First-principles data

## CuInS4Si (I-4)
PET-OMAD-S+D3(BJ) (machine-learned potential) results
B0: 48 GPa

## ordered Mg0.25Zn0.25Hg0.5S (I-42m)
PET-OMAD-S (machine-learned potential) results
B0: 62 GPa

## Al4RuSc5 (P4/mmm)
PBEsol results
B0: 93 GPa

## ordered AlAs0.5Sb0.5 (P-4m2)
PBEsol results
B0: 62 GPa

## AlCuInLiSe4 (I-4)
PBEsol results
B0: 50 GPa

## Hg2MgZn3S6 (Cm)
PBEsol results
B0: 67 GPa

## AlAs2Ga5Sb4 (P3m1)
HSE06 results
B0: 58 GPa

## CuGeMn2 (P4/mmm)
PBEsol results
B0: 171 GPa

## C2Mo3N3Ta2 (P-6m2)
MACE-MPA-0 (machine-learned potential) results
B0: 382 GPa

## TiTa2CN2 (P3m1)
PET-OMat-S (machine-learned potential) results
B0: 280 GPa

## AgCoSc2 (P4/mmm)
PET-OMat-S (machine-learned potential) results
remark: doubtful: it relaxed to a cell whose proportions differ from the given one's by over 8%
B0: 83 GPa

## AgIn5 (P4/mmm)
PBEsol results
B0: 50 GPa

## Au2CdZn3AlGaS8 (P1)
r2SCAN results
B0: 58 GPa

## LaMgRhSi2 (I-4m2)
MACE-MPA-0 (machine-learned potential) results
B0: 105 GPa

## AlNbO4 (P2_1/c)
PBEsol results
B0: 217 GPa

## HfPtZn (Cmcm)
SevenNet-l3i5 (machine-learned potential) results
B0: 140 GPa

## BiLu2NbO8 (C2)
SevenNet-0 (machine-learned potential) results
B0: 134 GPa

## ZrTiNb2N4 (Pmmm)
PBEsol results
B0: 305 GPa

## Hf4PdPt (P4/mmm)
PBEsol results
B0: 156 GPa

## C2PTa4Zn (P-6m2)
HSE06 results
B0: 206 GPa

## LiNaO4S (I-4)
LDA results
B0: 48 GPa

## MoP (Pnma)
r2SCAN results
B0: 202 GPa
measured: MoP (WC-type hexagonal, P-6m2): bulk modulus = 213 GPa (powder, 300 K, high-pressure synchrotron XRD)

## C3Si2Ta (Imm2)
PBEsol results
B0: 210 GPa

## HfSn4S3Se7 (P3m1)
rVV10 results
B0: 35 GPa

## CHf3N2Ti (I4mm)
PBEsol results
B0: 227 GPa

## In2O6SnSr (R3)
SevenNet-l3i5 (machine-learned potential) results
B0: 127 GPa

## ordered Cs0.5K1.5AuSb (Pm)
PBEsol results
B0: 18 GPa

## CsF4MgRb (I4mm)
SevenNet-l3i5 (machine-learned potential) results
B0: 30 GPa

## YAgTe2 (P-3m1)
PBEsol results
B0: 58 GPa

## LaMg4Zn (P4/mmm)
MACE-MPA-0 (machine-learned potential) results
B0: 38 GPa

## AlSc2Zn (Pmma)
PBEsol results
B0: 83 GPa

## Al9Nb2Ti (P-3m1)
PBEsol results
B0: 124 GPa